DFT results

a search for surface states (r2SCAN+rVV10) predicts that Ag2Ga2Te3Se (space group C2) (remark: may differ on a face or cut of like energy) has a calculated surface Eg with a semi-local functional of 0.77 eV. r2SCAN+U predicts that SrCu23O24 (space group P-1) has a largest site-resolved magnetic moment of 0.64 μ_B, a μ0M of 0.00 T and an energy of the lowest non-ferromagnetic order relative to the ferromagnetic state of -50 meV per magnetic atom. r²SCAN predicts that O4Rb2SrZn2 (space group No. 12) has a shear modulus of elasticity of 24 GPa and a Young's modulus (Y) of 63 GPa. r²SCAN predicts that Mn3GaN (manganese gallium nitride) (space group No. 221) has a net magnetic moment μ of 0.69 μ_B/atom. r2SCAN+rVV10 gives As3Sb4Se (space group No. 6) a V/N of 25.7 Å³ per atom. r²SCAN gives the (100) facet of CoRhY3 (space group No. 11) an electron work function of 3.17 eV. r2SCAN+rVV10 predicts that the (102) surface of Al4SnBi2Te (space group I-42m) has a surface energy σ of 0.64 J m-2. r²SCAN gives the (11-20) facet of ordered MgTe0.5Se0.5 (space group No. 160) (remark: on (11−20), next to Mg and Te) a r2SCAN H2* dissociation barrier of 1.61 eV, an energy barrier for dissociating gaseous H2 on the surface (r²SCAN) of 1.496 eV, an adsorption energy ΔE_ads of H2 dissociated into neighboring fragments, calculated with r2SCAN of 1.47 eV and an ETS(H2 dissociation, r²SCAN) of 1.50 eV. PBEsol predicts that Sc2CoSi2 (space group C2/m) has a V/N of 15.7 Å³ per atom. HSE06 predicts that NaNbO2 (space group No. 194) has a calculated smallest direct gap of 2.41 eV. a search for hops corrected in HSE06 (with a learned potential, which alone relaxed some or all structures) gives 2H-BaNiO3 (space group P63/mmc) a copper interstitial migration energy along the most favorable pathway (HSE06) of 0.917 eV. r2SCAN+rVV10 predicts that RbS2Y (space group No. 166) has a formation energy per atom of -2.18 eV/atom. r2SCAN+rVV10, against HSE06's band edges predicts that interstitial Al in Pb2SbI (space group R-3m) has a donor CTL below the CB minimum of 0.01 eV, an acceptor level position above Ev of 0.15 eV and a depth of the defect's deepest level from the nearer band edge of 0.01 eV. r²SCAN predicts that the (11-24) facet of LaO6RhTe (space group No. 163) has a surface energy σ of 1.37 J m-2. the study of adsorption in HSE06+D4 (starting from r2SCAN's structures) predicts that the (0001) facet of NiSnO3 (nickel(II) stannate) (space group No. 148) (slab: large) has a H2O adsorption energy (HSE06+D4) of -0.84 eV. HSEsol predicts that ordered Cd0.8Zn0.2O (space group No. 160) has a calculated smallest direct gap of 0.99 eV, a calculated band gap in the presence of spin-orbit coupling of 0.97 eV, a density of 6.63 g/cm^3 and an energy above the convex hull of competing phases of 90 meV/atom. Experimentally, Cd0.8Zn0.2O (alloy, Fm-3m) has an optical gap of 2.52 eV (film, Optical gap). the study of doping limits (r2SCAN, against HSE06's band edges) predicts that marcasite-type RuAs2 (space group Pnnm) has a CBM energy minus n-type Fermi-level pinning energy of -1.03 eV and a p-type doping limit above the VBM of -0.41 eV. r²SCAN gives the (120) surface of Ca2Au3Ga5 (space group Ibam) an electron work function of 3.99 eV. HSE06 gives SrO2 (strontium dioxide) (space group No. 15) a calculated smallest direct gap of 5.50 eV. r2SCAN+rVV10 gives Zr3GeO8 (space group I-42m) a V/N of 10.9 Å³ per atom. Measurements on it find a volume of 10.91 Å³/atom (diffraction). r²SCAN predicts that Ti3P-type SiTa3 has a formation energy per atom of -0.48 eV/atom. Measurements on SiTa3 (P42/n) find a formation enthalpy of -0.399 eV/atom (298 K). derived from HSE06, and from the study of self-trapping (r2SCAN+rVV10, with the carrier's self-interaction removed), with any spin-orbit correction predicts that Cl5N3S4Se (space group No. 14) has a calculated band gap (including any spin-orbit correction) minus the self-trapped hole level depth of 1.42 eV. r²SCAN gives the (001) facet of O9Sr2Ta5 (space group No. 123) (remark: on the Sr side of (001), next to Ta) an adsorption energy ΔE_ads of H2 dissociated into neighboring fragments, calculated with r2SCAN of -2.43 eV. r²SCAN gives TaPd6Pt (space group I4/mmm) a V/N of 15.2 Å³ per atom.